formula  symmetry  system  method  remark  result  expt.
GeSe<sub>2</sub>O<sub>6</sub>  No. 14  -  DFT (r2SCAN)  -  Se–O nearest-neighbor distance 1.71 Å; Ge–O nearest-neighbor distance 1.88 Å  -
TmBi2O4Br  P4/mmm  (001) surface, ending in half a plane of Br over Bi, from the bulk band edges  DFT (r2SCAN)  4f levels left out  ionisation energy 6.96 eV  -
PaOI<sub>2</sub>  No. 160  -  r²SCAN+rVV10  -  m(Pa) 0.64 Bohr magnetons  -
NaH<sub>2</sub>AsO<sub>4</sub>·H<sub>2</sub>O  No. 11  (1 0 1) surface plane, terminated by half a layer of H, with 2 O beneath  r²SCAN+rVV10  -  isotropic surface stress f (tensile positive) 0.4 N/m  -
chalcopyrite GaInP<sub>2</sub>  -  In monovacancy, defect formation energy minimized over growth conditions  r²SCAN with HSE06 band edges  -  formation energy (charge +3, Fermi level at VBM) 1.54 eV; formation energy (charge +2, Fermi level at VBM) 2.00 eV; formation energy (charge +1, Fermi level at VBM) 2.29 eV; formation energy (charge 0, Fermi level at VBM) 3.55 eV; formation energy (charge -2, Fermi level at VBM) 5.12 eV; formation energy (charge -3, Fermi level at VBM) 6.34 eV  -
Ba2AlS4  P-1  (100) surface, ending in S over AlS  r²SCAN+rVV10  -  specific surface energy 0.53 J/m2  -
W<sub>2</sub>Sr<sub>3</sub>O<sub>9</sub>  No. 15  native Sr interstitial, defect formation energy minimized over growth conditions  r²SCAN with HSE06 band edges  further charges may be stable  formation energy (charge +2, Fermi level at VBM) 0.18 eV; formation energy (charge +1, Fermi level at VBM) 3.79 eV; formation energy (charge 0, Fermi level at VBM) 7.55 eV  -
SrS2  I4/mcm  O on S's site, in the growth that favours it most  r²SCAN with HSE06 band edges  further charges may be stable  ΔH<sub>f</sub> (E<sub>F</sub> = E<sub>VBM</sub> + E<sub>g</sub>/2) 2.00 eV  -
alpha-GeSe  -  (1 0 0) surface plane, Ge-terminated, with Se beneath, from the bulk band edges  hybrid DFT (HSE06)  -  ionisation energy 4.98 eV  ionisation energy = 5.12 eV (orthorhombic layered, (100) face, UPS)
Pd<sub>21</sub>Ge<sub>8</sub>  No. 88  Ge–Pd antisite pair, charge: 0  DFT (r2SCAN)  -  swap energy ΔE<sub>swap</sub> for two nearby atoms 1.76 eV  -
Sr2Mn3Sb2O2  I4/mmm  (118) surface, ending in half a plane of Mn over SrSb  DFT (r2SCAN)  -  sphere-integrated magnetisation of the outermost manganese atoms 3.87 Bohr magnetons  -
SiSe<sub>2</sub>  No. 14  (1 1 0) surface plane, Se-terminated, with Se and SiSe<sub>2</sub> beneath  r²SCAN+rVV10  -  energy of filled surface states above the top of the valence band 0.11 eV; isotropic surface stress f (tensile positive) 0.0 N/m  -